Compound	Space group	System	expt.	Theory	Remark	Result
O2 Pb1 S1 Ti1	P4/mmm	-	-	vdW-DF-cx	-	polycrystalline shear modulus in the Voigt-Reuss-Hill approximation 69.50 GPa; VRH Young's modulus 177.2 GPa; elastic constant C11 284.8 GPa; elastic constant C12 155.6 GPa; elastic constant C13 40.01 GPa
pyrochlore Lu2Ti2O7	Fd-3m	pressure: 8 GPa	-	GGA-PBEsol	-	V/N 10.9 Å³ per atom
La2 Mn1 O6 Si1	P-1	-	-	PW91	not the ground state; doubtful	electron effective mass 0.99 m_0
ordered Sc0.5Ga0.5N	P3m1	-	-	GW (G0W0@PBE)	-	computed band gap 3.21 eV
GdRu4P12	Im-3	-	-	PBE+U	-	maximum local spin moment 6.880 Bohr magnetons
Ge1 Si9 V1 W4	I4mm	-	-	MACE-MPA-0 (machine-learned potential)	-	bulk modulus B 264 GPa
MgO	Fm-3m	-2.4% biaxial strain in the (001) plane	unstrained MgO (rocksalt, Fm-3m): highest zone-centre phonon = 396.5 cm⁻¹ (single crystal, 295 K, infrared reflectance)	GGA-PBE	without LO-TO splitting	highest optical phonon frequency at Γ 448 1/cm
C1 Ge1	P63/mmc	-	-	GFN1-xTB (tight binding)	doubtful: it relaxed to a cell whose proportions differ from the given one's by over 8%	V/N 20.7 Å³ per atom
H1 Na1 O6 V2	R3	-	-	GGA-PBEsol	-	ΔH_f -2.00 eV per atom
As3 N5	Imm2	(100) biaxial strain, ε = +2.4%	-	r²SCAN	-	electron effective mass 0.27 m_0
zinc-blende GaAs	F-43m	-	highest zone-centre phonon = 269.1 cm⁻¹ (polycrystal, 295 K, micro-Raman)	rSCAN	without LO-TO splitting	highest optical phonon frequency at Γ 272 1/cm
Ag1 Na7 O4	R-3m	-	-	GGA-PBE	-	electron effective mass 0.44 m_0